BHf₄N₂ [R3̄m]
functional: DFT (r2SCAN)
volume: 14 Å^3/atom

AsO₄TlZn [P2₁]
functional: DFT (r2SCAN)
volume: 16 Å^3/atom

La₂PbTe₄ [I4̄2d]
functional: DFT (r2SCAN)
volume: 33 Å^3/atom

B₂Fe₂Tb [I4/mmm], spin-paired calculation
functional: DFT (r2SCAN)
volume: 12 Å^3/atom

As2O5 [P212121]
functional: DFT (r2SCAN)
volume: 12 Å^3/atom
observed: volume 12.07 Å³/atom (diffraction)

Al₄LaSc [R3̄m]
functional: r2SCAN+rVV10
volume: 20 Å^3/atom

Ag₂K₂Se₄Sn [P2/c]
functional: DFT (r2SCAN)
volume: 28 Å^3/atom
observed: volume 27.74 Å³/atom (diffraction)

Co2SiO4 [Pnma]
functional: DFT (r2SCAN)
volume: 10 Å^3/atom
observed: volume 10.51 Å³/atom (55 K, diffraction)